First-principles data

* AlGaBaTe4 (100) surface (space group No. 125), film 4.2 angstroms in thickness: r²SCAN+D4 IP 5.45 eV
* Sc6Se5S (space group C2/m), (010) surface, 17.1 Å film: r²SCAN+D3(BJ) work function Φ 2.99 eV
* zircon-type LuVO4 (space group I41/amd): HSE06 lattice parameter a 7.035 Å, c-axis lattice parameter 6.210 Å [expt.: a = 7.024, c = 6.229 Å (single crystal, 296 K, single-crystal XRD)]
* PbCa2Br6, Se replacing Br (next to 1 Ca and 2 Pb) in a sheet, 1 out of 18: PBEsol M_tot per cell 1 μ_B, largest local magnetic moment (spin contribution) 0.363 μ_B
* Ca2BiAsO6 (space group Cmc21), Ti substituting for Bi, 1 in 4: HSE06 substitutional energy -3.83 eV
* In3Pt12Mn (space group No. 123), neutral In vacancy (site 1 of 2), simulation box of 32 atoms: PBEsol+DMFT largest paramagnetic-state d-shell local moment at long times 3.877 μ_B, max. d-shell μ_inst 3.986 μ_B
* Ti2Ru3Ga (space group P-3m1), (10-10) surface, 7.4 Å film: HSE06 (remark: doubtful: it includes the strain energy of another functional's geometry) surface energy σ 2.89 J m-2
* Sn3Sb2Se6 (space group No. 162), Al replacing Sn (site 2 of 2), 1 out of 9: HSE06 (remark: doubtful) density of states N(E) averaged over approximately E_F ± 0.4 eV 0.231 states/eV per atom